DFT results

Calculations on InMg2Pd4Sn [No. 166] with r2SCAN yield a density of 8.82 g/cm³, an energy above competing phases of -3 meV/atom, a cohesive energy of 3.87 eV/atom and a states at Fermi level of 0.32 per eV per atom. With LDA, we obtain for NaSc7Zr2N10 [R3m] a shear modulus of 110 GPa and a Young's modulus of 278 GPa. Calculations on interstitial H in B6CLi [No. 38] with r2SCAN yield a binding energy of one added H atom of -1.41 eV, a volume that one added H atom takes up of 2.0 Å³ and a change of the cell's net moment with one H atom added of 1 μB. Calculations on Ti4Ni15Sb [P4/m] with r2SCAN yield a bulk modulus of 208 GPa. Calculations on Al2CsCuSe4 [No. 46] with r2SCAN yield an energy of formation of -1.04 eV per atom. With r2SCAN, we obtain for CoLa2 [No. 62] an energy of formation of -0.03 eV per atom. Calculations on Al4As2CsRh6 [No. 123] with the RPA on formation and cohesion (on r2SCAN's orbitals) (remark: from grey As) yield a formation energy by the RPA of -0.84 eV per atom. With r2SCAN, we obtain for Cu6NiZn8 [No. 221] a density of 8.29 g/cm³, an energy above competing phases of 52 meV/atom, a cohesive energy of 2.73 eV/atom and a states at Fermi level of 0.31 per eV per atom. With r2SCAN, we obtain for the NiZn2 (10-11) surface [No. 189] (ISPIN = 1) a surface energy of 1.40 J/m². Calculations on Be2Cd5O7 [No. 5] with G0W0 with spin-orbit coupling yield a calculated band gap of 2.08 eV. With PBEsol, we obtain for the Nb8O12Rb3 (001) surface [No. 139] a surface energy of 0.15 J/m². Calculations on Ca3Li4N6Si2 [No. 12] with HSE06 yield a calculated least direct gap of 3.60 eV. With r2SCAN, we obtain for MgMoO5Zn [No. 12] an electron self-trapping energy of 0.85 eV, a depth of the self-trapped electron's level of 1.87 eV and a self-trapping energy of an electron on a metal or metalloid of 0.85 eV. With r2SCAN, we obtain for TiCuAl2 [P4/mmm] a density of 4.75 g/cm³, an energy above competing phases of -4 meV/atom, a cohesive energy of 4.35 eV/atom and a states at Fermi level of 0.43 per eV per atom. With r2SCAN+rVV10, we obtain for BiTaSe2 [P-6m2] (remark: with most of the surface rearranged) a mean surface energy of the equilibrium shape of 0.74 J/m², a share of the equilibrium shape on its main form of face of 37 %, a flatness of the equilibrium shape of 1.38, an elongation of the equilibrium shape of 1, a sphericity of the equilibrium shape of 0.93 and a formation energy of a 5 nm particle of -0.526 eV per atom. Calculations on Sc2Au2InSn [P-4m2] with r2SCAN yield a shear modulus of 35 GPa and a Young's modulus of 94 GPa. With r2SCAN, we obtain for Mg3ZnO4 [I-43m] a bulk modulus of 173 GPa. Calculations on AsBa2 [No. 164] (compare: mixture) with LDA yield a volume in LDA of 48.11 Å³ per atom and a formation energy in LDA of -0.870 eV per atom. Experimentally, AsBa2 (I4/mmm) has a volume of 38.07 Å³/atom (diffraction). Calculations on AlAs [P42/mnm] with an optimally tuned hybrid with spin-orbit coupling yield a calculated band gap of 2.28 eV. When AlAs (zincblende, F-43m) is measured, the band gap is 2.15 eV (298 K). With r2SCAN, we obtain for In4TiRu(BO3)6 [P-1] a density of 5.28 g/cm³ and a cohesive energy of 5.91 eV/atom. Calculations on the (221) surface of B2 RuGa [Pm-3m] with r2SCAN yield a surface energy of 2.15 J/m². Calculations on the La2Os (001) surface [No. 62] with r2SCAN yield a work function of 2.41 eV. With r2SCAN, we obtain for Al2Ga2NbZr [No. 12] a bulk modulus of 122 GPa. With r2SCAN, we obtain for Gd8MnO32Ta7 [No. 5] (remark: the magnetic order is undecided) a largest atomic moment of 6.88 μB, a magnetisation of 0.04 T and a lead of parallel spins over the best other order of -1 meV per magnetic atom.